{"formula": "aqueous equilibrium [Zr(OH)2(H2O)6]²⁺ + NO3⁻ + H⁺ ⇌ [Zr(NO3)(OH)(H2O)5]²⁺ + 2 H2O", "case": "ligand, in any protonation state: nitrate", "xc": "LC-ωPBE-D3(BJ)/SMD//B3LYP-D4 with no outer waters and a literature proton hydration energy", "remark": "not checked against measurements, and ωB97M-V/SMD's mean absolute error on binding constants is 8.1 log units", "log K value for the reaction at 25 °C": 4.6}
{"formula": "non-crystalline SiO₂ with 4.1 surface OH groups per square nanometer", "case": "reaction APTES → SiC9H23NO3(H)* (in which the surface's O-H bond parts, with what it took from the surface in brackets; APTES = (3-aminopropyl)triethoxysilane), simulation cell cross-section 1.45 nm²", "xc": "r²SCAN+rVV10", "remark": "one patch of a glass that a learned potential made; the slab has a lower form", "N-H distance of the bond formed in the reaction, in the product geometry [angstrom]": 1.11}
{"formula": "AlN(0001) (3 NH₂ + 1 NH₃ on every four surface Al atoms) with the surface product of N-H* + MoOCl₄ → N-MoOCl₃* + HCl", "case": "reaction MoOCl3* + H2 → MoHOCl2* + HCl, 1.00 nm² supercell, gas pressure 10 Pa", "xc": "transition-state theory on HSE06-D3(BJ)//r²SCAN+rVV10", "remark": "not checked against measurements; the polar slab has an unscreened field; the precursor's own reaction is doubtful; the reference surface relaxed to a lower form", "log10 of the net rate per site in s⁻¹ at 150 °C, for this reaction in the absence of competing ones": -9.2, "log10 of the net rate per site in s⁻¹ at 250 °C, for this reaction in the absence of competing ones": -6.5, "log10 of the net rate per site in s⁻¹ at 350 °C, for this reaction in the absence of competing ones": -4.8, "log10 of the net rate per site in s⁻¹ at 450 °C, for this reaction in the absence of competing ones": -3.7}
{"formula": "amorphous HfO2 with 6.7 OH per nm²", "case": "MoO2Cl2 adsorbed on a full inhibitor layer of butylphosphonic acid (bound by BuPO3H2 + OH* → PC4H10O3* + H2O; 3.3 per nm²), less one molecule per cell,, 1.19 nm² cell", "xc": "r²SCAN+rVV10", "remark": "not checked against measurements; one patch of a glass that a learned potential made", "molecular adsorption energy, E(surface + molecule) − E(surface) − E(molecule) [eV]": -1.10}
{"formula": "InGaZnO₄ (amorphous, low density, 5.24 g/cm³)", "case": "O atom (bonded to 4 In; 3.98 Å from the defect) at an O vacancy holding one H (charge -1; as H on metal; the missing O was bonded to 2 In and 2 Zn; nearest metals In at 1.7 Å, Zn at 1.8 Å, In at 2.1 Å, Zn at 2.3 Å and Ga at 3.4 Å)", "xc": "HSE06 on r²SCAN geometries", "remark": "such values missed their lab check; a learned potential made the glass; it may ionize in a larger cell; metals trap two of the electrons, and in HSE06 such forms are almost never as stable as charge +1", "¹⁷O quadrupolar coupling constant C_Q [MHz]": -2.46}
{"formula": "HfZrO4", "sg": "Pc", "case": "He migration by the interstitial mechanism, an ordered alloy, path: the lowest for long-range travel within one plane, charge 0", "xc": "DFT (PBEsol)", "remark": "a rival form or path lies close; not checked against measurements", "lowest principal component of the activation elastic dipole tensor, transition state minus the orientation average of the ground state (positive if the crystal expands) [eV]": -9.7, "ΔP2 (ΔP1 ≤ ΔP2 ≤ ΔP3), principal values of the saddle-point elastic dipole minus the orientation-averaged ground-state dipole, positive = expansive [eV]": -1.9, "max. principal value of the migration dipole tensor, transition state minus orientational average of the ground state (> 0 for expansion) [eV]": 2.4}
{"formula": "Cd₄Pt₂Sr", "sg": "P4₂/mnm, no. 136", "xc": "r2SCAN meta-GGA", "cell length a [angstrom]": 8.315, "cell length c [angstrom]": 4.447, "measured": "a = 8.235, c = 4.482 Å (293 K, diffraction)"}
{"formula": "C₂H₂ adsorbed on Ru(0001)-(2×2)-O with 0.25 ML O in hcp hollows", "case": "0.99 intact molecules per nm²", "xc": "r²SCAN+rVV10", "remark": "some Bader basins are ill defined", "total Bader charge summed over the adsorbate atoms, net of nuclear charge [e]": -0.43}